First-principles data

r2SCAN+D3(BJ) predicts that simple cubic As (remark: doubtful) has a K0 of 87 GPa. Experiment gives As (R-3m) a bulk modulus of 41.2 GPa (single crystal, single-crystal X-ray diffraction in helium at room temperature).
DFT (LDA) gives Bi2 Ge1 S2 Te2 [#44] (remark: doubtful: it includes the strain energy of another functional's geometry) a formation energy from the elements of -0.14 eV per atom.
DFT-r2SCAN gives Fe1 Ni2 Pt1 Si5 [#44] a density of states within about 0.2 eV of the Fermi energy of 0.385 states/eV per atom and a spin polarization around the Fermi energy of -17.55 %.
DFT (LDA) gives Nb1 O8 Sc2 Ta1 [#3] (remark: doubtful: it includes the strain energy of another functional's geometry) a formation energy from the elements of -3.52 eV per atom.
DFT-r2SCAN gives Cd2 Pb2 S3 Se1 [#123] an a of 5.820 Å, a cell length c of 5.743 Å, a calculated density of 6.952 g cm⁻³ and a mean nearest-neighbour (NN) spacing of 2.872 Å.
HLE16 predicts that Al2 O6 Te1 [#162] (+3% (11-20) biaxial strain) (remark: doubtful) has a harmonic mean of the directional hole effective masses of 1.014 m0.
DFT-PBEsol gives Ga1 Si3 Sr4 [#25] (+1% uniaxial strain parallel to [001]) a density of states within about 0.2 eV of the Fermi energy of 0.400 states/eV per atom, an E_strain of 0.476 meV atom⁻¹ and a longitudinal stress in uniaxial tension (+) or compression (−) of 0.523 GPa.
DFT-PBEsol predicts that C4H12I6O4Ta2 [P-1] has a calculated minimum direct energy gap of 1.626 eV.